Computed values

Calculations on orthorhombic Pd2ZrPb3 (Fmm2, no. 42) with HSEsol yield a computed electronic band gap of 0.00 eV.
With r2SCAN+D3(BJ), we obtain for AlCl3 (C2/c) (at 2 GPa) a computed electronic band gap of 4.94 eV.
With BLYP, we obtain for Cs2SiF6 (Fm-3m) (-2% biaxial strain in the (111) plane) a computed electronic band gap of 7.12 eV.
Calculations on C12H16CdN2Se8 (C2/m) with r2SCAN0 yield a computed electronic band gap of 2.58 eV.
Calculations on orthorhombic Bi2WO6 (bismuth tungstate) (Aea2, no. 41) (under biaxial strain of -1% in the (100) plane) with hybrid DFT (HSE06) yield a computed electronic band gap of 3.43 eV.
Calculations on orthorhombic Cu2Ga4AsPSe4 (C222, no. 21) (at the lattice parameters of Cu2Al4AsPSe4) with hybrid DFT (HSE06) yield a computed electronic band gap of 1.12 eV.
With hybrid DFT (HSE06), we obtain for tetragonal Sr5Bi2OTe (P4/mmm, no. 123) (at the lattice parameters of Sr5Bi2OSe) a computed electronic band gap of 1.34 eV.
Calculations on bcc sulfur hexafluoride (under an applied pressure of 6 GPa) with HSE06+D3 yield a computed electronic band gap of 9.53 eV.
Calculations on monoclinic NbWGe2Si2 (C2/m, no. 12) (under biaxial strain of +1.6% in the (001) plane) with DFT (r2SCAN) yield a computed electronic band gap of 0.00 eV.
Calculations on orthorhombic CuC2N3 (copper(I) dicyanamide) (Cmcm, no. 63) with r2SCAN+D3(BJ) yield a computed electronic band gap of 2.32 eV.
Calculations on monoclinic Ag2GeS3 (Cc, no. 9) (+3% (001) biaxial strain, out-of-plane dimension fixed) with MN15 yield a computed electronic band gap of 2.98 eV. When unstrained Ag2GeS3 (Cmc21) is measured, the band gap is 2.04 eV (powder, UV-vis diffuse reflectance).
Calculations on trigonal Hf2Zr2S7Se (P3m1, no. 156) ([0001] axis strained uniaxially by -1%) with HSE12 yield a computed electronic band gap of 1.43 eV.
Calculations on orthorhombic Cr2MoCo5 (Cmmm, no. 65) with AM05 yield a computed electronic band gap of 0.00 eV.
With DD-r2SCANH, we obtain for triclinic C6H28N6S6Si2 (P-1, no. 2) a computed electronic band gap of 5.78 eV.
Calculations on monoclinic MgZn3Hg2Te6 (C2, no. 5) (under biaxial strain of +0.8% in the (001) plane) with revM11 yield a computed electronic band gap of 5.53 eV.
Calculations on rhombohedral In4NSb3 (R3m, no. 160) with hybrid DFT (HSE06) yield a computed electronic band gap of 0.00 eV.
Calculations on rhombohedral lanthanum gallate (R-3c, no. 167) with hybrid DFT (HSE06) yield a computed electronic band gap of 5.55 eV. Experimentally, LaGaO3 (Pnma) has a band gap of 4.4 eV.
With hybrid DFT (HSE06), we obtain for In8Al2P8BiSb (Pm) (-2% biaxial strain in the (010) plane) a computed electronic band gap of 0.61 eV.
With hybrid DFT (HSE06), we obtain for hexagonal Ba2SrI6 (P-62m, no. 189) a computed electronic band gap of 3.81 eV.
With hybrid DFT (HSE06), we obtain for Ag2CoI4 (P-42m) (spins up-up-down) a computed electronic band gap of 2.73 eV.
Calculations on SrCaNb2O6 (I-42m) with DFT (PBEsol) yield a computed electronic band gap of 0.00 eV.
With DFT (r2SCAN), we obtain for cubic TiTaFeCo (F-43m, no. 216) (under biaxial strain of -1% in the (001) plane) a computed electronic band gap of 0.00 eV.
Calculations on cubic Co4CuSe8 (F-43m, no. 216) (under biaxial strain of +1% in the (111) plane) with GAM yield a computed electronic band gap of 0.00 eV.
Calculations on tetragonal Ba2Sc2O5 (P4/mmm, no. 123) with revPBE0 yield a computed electronic band gap of 3.80 eV.
With hybrid DFT (HSE06), we obtain for tetragonal MnAu5Sb (P4/mmm, no. 123) a computed electronic band gap of 0.00 eV.
Calculations on orthorhombic Cd5ZnSe5Te (Pmm2, no. 25) with hybrid DFT (HSE06) yield a computed electronic band gap of 1.32 eV.
Calculations on rhombohedral Ag3GeF7 (R3m, no. 160) with hybrid DFT (HSE06) yield a computed electronic band gap of 2.65 eV.
Calculations on monoclinic SnSeTe (P21/m, no. 11) with HSE03 yield a computed electronic band gap of 0.00 eV.
With vdW-DF2, we obtain for tetragonal LaCoPtSi2 (P4/nmm, no. 129) (at the lattice parameters of LaIrPtSi2) a computed electronic band gap of 0.00 eV.
Calculations on PdAl2 (Fm-3m) (-1.5% biaxial strain in the (110) plane, other dimensions held) with hybrid DFT (HSE06) yield a computed electronic band gap of 0.00 eV.
With GLLB-SC, we obtain for hexagonal WSSe (P-6m2, no. 187) a computed electronic band gap of 1.09 eV. In experiments on WSSe (P3m1), the optical gap is 1.89 eV (film, 1 layer, 4 K, reflectance contrast and photoluminescence).
With hybrid DFT (HSE06), we obtain for monoclinic CoSbS3 (C2/m, no. 12) a computed electronic band gap of 0.00 eV.